rocksalt NaI, biaxial ε_∥ = -1%, (111) plane by AM05 -> volume 33.8 Å³/atom [measured: unstrained NaI (Fm-3m): volume 33.90 Å³/atom (diffraction)]
ScLaBiFeO6 (R3) by PBEsol (remark: not the ground state) -> magnetic moment 0.50 μB/atom
GeS2 (P42/nmc) by vdW-DF-cx -> bulk modulus 40 GPa [measured: GeS2 (amorphous): bulk modulus 13.5 GPa]
monoclinic LiYO2, biaxial ε_∥ = +2.4%, (001) plane by PBE -> energy relative to the unstrained cell 7.360 meV/atom, mean in-plane stress, positive in tension 3.902 GPa
zirconium titanium nitride (Zr2TiN3) (P2/m) by PBEsol -> formation energy -2.15 eV/atom
Hg2STe (P3m1), biaxial ε_∥ = +1%, (0001) plane by PET-OMat-S (machine-learned potential) (remark: without LO-TO splitting) -> highest zone-center phonon 218 cm-1
chalcopyrite LiGaTe2 by PBE -> volume 30.7 Å³/atom
CdI2-type HfS2, +1.12% shear, axes [1-100] and [11-20] by PBE+D3(BJ) (remark: without LO-TO splitting) -> highest zone-center phonon 333 cm-1 [measured: unstrained HfS2 (P-3m1): highest zone-centre phonon 336 cm⁻¹ (single crystal, Raman scattering)]
CaIrO3-type Ga2O3 (Cmcm) by GFN1-xTB (tight binding) -> energy relative to the R-3c structure 236.1 meV/atom
ZnSiO3 (C2/m), +1% strain applied along the [010] axis by PET-MAD-S 1.6+D3(BJ) (machine-learned potential) -> lowest optical phonon at the zone centre (negative if imaginary) 110.4 cm⁻¹
zinc-blende GaAs (F-43m) by HSE06 -> calculated band gap 1.27 eV [measured: band gap 1.43 eV (sphalerite, at Γ)]
tungsten titanium sulfide (WTiS4) (Imma) by GFN1-xTB (tight binding) -> volume 17.2 Å³/atom